Simulation summary

## FeGe2Li2O6 [Fdd2]
r²SCAN results
maximum local spin moment: 3.590 μB

## α-aluminium, 12 GPa
r²SCAN results
DOS near E_F (about ±0.2 eV): 0.312 states/eV per atom
average Fermi velocity: 15.77 10⁵ m/s
melting temperature: 1848 K
experiment: Al (Fm-3m) at ambient pressure: melting point 933 K (CRC Handbook value)

## Pt4S2Se3Te3 [P3m1]
r2SCAN+D3(BJ) results
a: 3.805 angstrom
c: 20.77 angstrom
theoretical density: 9.334 g cm⁻³
average nearest-neighbor distance: 2.549 angstrom

## hafnium(IV) selenide [P2_1/c], +2% equibiaxial strain in (100), other strain components zero
r²SCAN results
remark: doubtful
relative permittivity ε_r (electronic contribution, averaged over directions): 11.11
directionally averaged long-wavelength refractive index: 3.332
experiment: unstrained HfSe2 (CdI2 type, P-3m1): electronic permittivity 8.05 (in the basal plane, 298 K, infrared reflectance); unstrained HfSe2 (P-3m1): refractive index 2.84 (at 589 nm, only one index listed)